DFT results

According to PET-OMAD-S (machine-learned potential), ordered Sn0.1Si0.9 (space group No. 44) has a shear modulus (Hill average) of 43.03 GPa, a Young's modulus (Hill average) of 109.6 GPa, a Poisson's ratio (Hill average) of 0.273, a Vickers hardness (empirical estimate) of 6.497 GPa, a longitudinal speed of sound in a polycrystal of 6.886 km/s and a transverse speed of sound in a polycrystal of 3.846 km/s. According to r2SCAN, InAgPdCo (space group No. 47) (sheared by +1.5% between the [001] and [010] axes) has a mean distance to the nearest neighbour of 2.784 Å, a shortest distance from Ag to its first shell of neighbours of 2.784 Å and a longest distance from Ag to its first shell of neighbours of 2.898 Å. According to HSE06, RbCsSe (space group No. 216) has a lowest optical phonon at the zone centre (negative if imaginary) of 65.74 cm⁻¹. At the r2SCAN level, ScBaGeF (space group No. 129) ((110) plane strained biaxially by +1%) shows a lattice constant a of 4.678 Å, a lattice constant c of 9.393 Å, a density of 4.426 g/cm³, a mean distance to the nearest neighbour of 2.711 Å, a shortest distance from F to its first shell of neighbours of 2.697 Å and a longest distance from F to its first shell of neighbours of 2.697 Å. At the PBEsol level, Al2In3P3As2 (space group No. 160) (at p = 3 GPa) shows a volume of 23.4 Å³ per atom. At the r2SCAN level, ZnPbCdMgSe4 (space group No. 82) (+1% uniaxial deformation along [110]) shows a lowest optical phonon at the zone centre (negative if imaginary) of 41.81 cm⁻¹, a mean electronic relative permittivity of 6.292 and a long-wavelength refractive index (mean over directions) of 2.508. According to LDA, BN (space group No. 187) (-4.5% uniaxial deformation along [1-100]) has a calculated band gap of 4.14 eV. As measured, unstrained BN (P-6m2) has an optical gap of 6.04 eV (deep-UV cryogenic micro-photoluminescence of the exciton). According to r2SCAN+D3(BJ)+SOC, CdHgZn2Se4 (space group P-42m) has a volume of 25.3 Å³ per atom. At the HSE06 level, HgCu2Br2ClI (space group No. 1) shows an energy of formation of -0.58 eV per atom. According to HSE06, AuGePSe (space group No. 160) has a calculated band gap of 0.00 eV. According to N12, Pt (space group Cmcm) has a calculated band gap of 0.00 eV. Experiment gives Pt (Fm-3m) a band gap of 0 eV (a metal, no gap). At the r2SCAN+D3(BJ) level, 1T-VTe2 (space group P-3m1) (-3% biaxial strain in the (0001) plane) shows a density of states within about 0.2 eV of the Fermi level of 0.598 states/eV per atom, a mean Fermi velocity of 2.313 10⁵ m/s, a spin polarisation near the Fermi level of 72.96 %, a largest spin moment on one atom of 1.614 μB, an energy relative to the unstrained cell of 9.623 meV/atom and a mean in-plane stress, positive in tension of -2.039 GPa. According to PBEsol, CuIrW2 (space group No. 65) has a density of states within about 0.2 eV of the Fermi level of 0.613 states/eV per atom, a shear modulus (Hill average) of 132.2 GPa, a Young's modulus (Hill average) of 346.5 GPa, a Drude plasma energy (mean over directions) of 6.039 eV, a resistivity times mean free path, ρλ (mean over directions) of 8.588 10⁻¹⁶ Ω m² and a Poisson's ratio (Hill average) of 0.311. At the PBEsol level, Ag4RhCu (space group I422) (on the lattice of Mg4RhCu) shows a lowest optical phonon at the zone centre (negative if imaginary) of 27.87 cm⁻¹. According to HSE06+D3, ordered W0.5Mo0.5Se2 (space group No. 8) has a lowest optical phonon at the zone centre (negative if imaginary) of 107.0 cm⁻¹. At the PBEsol level, MnAuCaSi2 (space group No. 119) shows a lowest optical phonon at the zone centre (negative if imaginary) of 107.0 cm⁻¹.